DFT results

- orthorhombic Ti₂TaWMo₂Co₂ (space group Pmm2), 1:1 superlattice: MACE-MPA-0 (machine-learned potential) isotropic shear modulus μ (Hill approximation) 68.32 GPa, isotropic Young's modulus in the Voigt–Reuss–Hill (VRH) scheme 183.4 GPa, ν_H 0.343, polycrystalline longitudinal elastic wave velocity v_l 5.181 km s⁻¹, speed of sound (shear waves, polycrystal) 2.535 km s⁻¹, θ_D from elastic constants 343.4 K
- rhombohedral Ta₂Rh₂Cu₂Ni₃Pt₃ (space group R3m), 2:2 superlattice: r²SCAN+rVV10 (remark: doubtful: it includes the strain energy of another functional's geometry) formation energy -0.15 eV/atom
- cubic MgLaGa₄ (space group F4̄3m): MACE-MPA-0 (machine-learned potential) largest normal-mode wavenumber at the simulation cell's Brillouin-zone center 190.0 cm^-1
- monoclinic TiSnSe₂S₂ (space group P2/m), 2:2 superlattice: HSE06+D3(BJ) computed band-gap energy 0.00 eV
- orthorhombic NbNi₂ (space group Immm): RPA@r²SCAN formation energy -0.21 eV/atom
- cubic MnCo₂Ge (space group Fm3̄m): hybrid DFT (HSE06) net magnetization 1.31 μ_B/atom; vs measured: saturation moment per atom 1.278 μB (saturation magnetisation)
- rhombohedral Ba₄Pt₂CuAu (space group R3m), 1:1 superlattice: PET-OMat-S (machine-learned potential) average volume per atom 39.5 Å3/atom
- tetragonal ordered FeCo₂Al₀.₅Ga₀.₅ (space group P4/nmm), 2:2 superlattice: DFT (PBEsol) computed band-gap energy 0.00 eV
- tetragonal NbPt₃ (space group I4/mmm): SCAN+rVV10 density of states within about 0.4 eV of the Fermi energy 0.509 states/eV per atom
- hexagonal La₂AuZnGe₂ (space group P6̄m2): DFT (PBEsol) formation energy -0.78 eV/atom
- orthorhombic Mn₃Fe₃Ge₂ (space group Pmmn), 2:2 superlattice: PET-OMat-S (machine-learned potential) average volume per atom 11.6 Å3/atom
- NbVC2 (space group P4/mmm), 1 + 1 superlattice: DFT (PBEsol) θ_D from elastic constants 848.5 K
- tetragonal Co₂PtPdSi₂ (space group P4̄m2): DFT (PBEsol) density of states within about 0.4 eV of the Fermi energy 0.644 states/eV per atom
- TiIrRh (space group P2/c), 2 + 2 superlattice: MACE-MPA-0 (machine-learned potential) bulk elastic modulus 236 GPa
- hexagonal YGaCO (space group P6₃mc): WC (remark: doubtful: it includes the strain energy of another functional's geometry) formation energy -1.46 eV/atom
- Zn2SiGeP4 (space group Pc), 2 + 2 superlattice: BEEF-vdW (remark: doubtful: it includes the strain energy of another functional's geometry) formation energy -0.16 eV/atom
- monoclinic NbMoAs₂ (space group Pc), 2:2 superlattice: DFT (PBEsol) θ_D from elastic constants 448.4 K
- tetragonal ordered Cd₀.₅Hg₀.₅S (space group P4/mmm), 1:1 superlattice: DFT (r2SCAN) mass density 7.539 g/cm3, mean distance to the closest neighbouring atom 2.748 angstrom, cell length a 3.887 angstrom, c lattice constant 5.499 angstrom, mean bond length at the Cd site for 6-fold coordination 2.749 angstrom, mean bond length at the Hg site for 6-fold coordination 2.749 angstrom
- tetragonal Ca₂ZrSiO₆ (space group P4/mmm), 1:1 superlattice: vdW-DF3-opt1 (remark: doubtful) hole effective mass (harmonic mean over directions) 1.249 m0
- SnHgSe₂, sheet, parallel-stacked bilayer, Se on top of Se: rVV10 bilayer binding energy 0.250 J/m^2
- tetragonal ordered Mg₀.₅Cd₀.₅Te₀.₅Se₀.₅ (space group P4/mmm), 1:1 superlattice: TM density of states within about 0.4 eV of the Fermi energy 0.193 states/eV per atom
- orthorhombic ordered Cd₀.₅Hg₀.₅Ru₂P (space group Amm2), 1:1 superlattice: PET-OMat-S (machine-learned potential) isotropic shear modulus μ (Hill approximation) 42.55 GPa, isotropic Young's modulus in the Voigt–Reuss–Hill (VRH) scheme 115.9 GPa, largest normal-mode wavenumber at the simulation cell's Brillouin-zone center 459.6 cm^-1, ν_H 0.362, polycrystalline longitudinal elastic wave velocity v_l 4.369 km s⁻¹, speed of sound (shear waves, polycrystal) 2.033 km s⁻¹
- orthorhombic Sn₃Se (space group Pmm2): hybrid DFT (HSE06) (remark: doubtful: it includes the strain energy of another functional's geometry) formation energy -0.10 eV/atom
- orthorhombic Cr₂Ru₅Rh₅ (space group Pmmm), 1:1 superlattice: DFT (r2SCAN) formation energy 0.10 eV/atom
- tetragonal ordered KZn₀.₅Cd₀.₅F₃ (space group P4/mmm), 2:2 superlattice: HSE06@PBE computed band-gap energy 4.91 eV
- tetragonal Nb₂Fe (space group I4/mmm): DFT (r2SCAN) elastic tensor component C13 136.2 GPa, elastic tensor component C33 236.1 GPa, elastic tensor component C44 66.02 GPa, largest normal-mode wavenumber at the simulation cell's Brillouin-zone center 237.4 cm^-1, maximum spin magnetic moment on a single atom 2.085 Bohr magnetons, M_orb for the most magnetic atomic species 0.040 Bohr magnetons
- trigonal Ir₃PtCo₂ (space group P3m1): hybrid DFT (HSE06) (remark: doubtful: the cells may be in different spin or electronic states, so their differences needn't come from the stated change) spin polarization near E_F -3.26 %, maximum spin magnetic moment on a single atom 2.295 Bohr magnetons
- Cs4Cd4P2BiSb (space group P4mm), 1 + 1 superlattice: DFT (PBEsol) average volume per atom 32.3 Å3/atom
- orthorhombic PbSn₂S₂Se (space group Cmc2₁): mBJ computed band-gap energy 1.18 eV
- monoclinic KInSb (space group C2/m): PET-OMAD-S (machine-learned potential) isotropic shear modulus μ (Hill approximation) 8.26 GPa, isotropic Young's modulus in the Voigt–Reuss–Hill (VRH) scheme 21.88 GPa, ν_H 0.325, polycrystalline longitudinal elastic wave velocity v_l 2.717 km s⁻¹, speed of sound (shear waves, polycrystal) 1.383 km s⁻¹, θ_D from elastic constants 140.6 K
- tetragonal Sc₈FeRuCo₂ (space group P422), 1:1 superlattice: DFT (r2SCAN) average volume per atom 18.8 Å3/atom
- CdTiAl2 (space group P4/mmm): hybrid DFT (HSE06) θ_D from elastic constants 466.9 K